* MgCd2O3 [Cmc21, orthorhombic]: DD-RSH-CAM with spin-orbit coupling calculated band gap 3.5 eV
* Lu16Zr15O52(BO3)F [Pm]: DFT-HSE06 calculated band gap 5.4 eV
* Cu5Sn4Bi2 [P-3m1]: r2SCAN+rVV10 calculated band gap 0.0 eV
* SrPr2Sc2O7 [P21]: DFT-HSE06 (remark: 4f levels left out) calculated band gap 5.6 eV
* wurtz-stannite Li2CdSiS4: DFT-HSE06 calculated band gap 3.9 eV [measured: band gap 3.76 eV]
* CsGaSe2-mC16: an optimally tuned hybrid with spin-orbit coupling calculated band gap 4.4 eV
* TaMoO4 [P2/c, monoclinic]: DFT-HSE06 calculated band gap 2.5 eV
* vanadyl arsenate [P-1, triclinic]: DFT-HSE06 calculated band gap 4.0 eV
* Be4TeSe3 [P3m1, trigonal]: HSE06 with spin-orbit coupling calculated band gap 2.2 eV
* CaGeAs [P4/nmm, tetragonal]: DFT-HSE06 calculated band gap 0.0 eV
* fergusonite yttrium orthoniobate [C2/c, monoclinic]: DFT (LDA) calculated band gap 3.5 eV [measured: band gap 4.1 eV (powder, absorption edge and luminescence excitation)]
* Zn2GaS3I [Pnma, orthorhombic]: HSE06+D3 calculated band gap 2.9 eV
* K5Pb3CuI12 [Pm, monoclinic]: HSEsol calculated band gap 3.6 eV
* Mn2GeO6 [Cmmm, orthorhombic]: DFT-r2SCAN calculated band gap 0.7 eV
* Cu12Cd6Si5As2Te11S12 [P1, triclinic]: r2SCANh calculated band gap 0.5 eV
* Ag2GeS3 [Cmc21]: DFT-HSE06 calculated band gap 1.6 eV [measured: optical gap 2.04 eV (extrapolated as for an indirect gap, at an unstated temperature, by diffuse reflectance, on a polycrystalline sample)]
* NaSr4GdAg6(AsO4)6 [P1, triclinic]: DFT-HSE06 calculated band gap 3.1 eV
* magnesium hexafluorostannate [R-3, rhombohedral]: DFT-r2SCAN calculated band gap 6.3 eV
* Zn8Ta7O24(NSO3) [Pm, monoclinic]: r2SCANh calculated band gap 4.3 eV
* BaGa4O7 [C2/c, monoclinic]: DFT-HSE06 calculated band gap 4.2 eV
* aktashite (Cu6Hg3As4S12): DFT-HSE06 calculated band gap 1.3 eV
* Li2MgGeTe4 [I-42m, tetragonal]: r2SCAN+rVV10 calculated band gap 1.2 eV
* NaLiMgSn2Se4 [R3m, rhombohedral]: DFT-HSE06 calculated band gap 1.3 eV
* K2W7S16 [Pc, monoclinic]: DFT-HSE06 calculated band gap 2.3 eV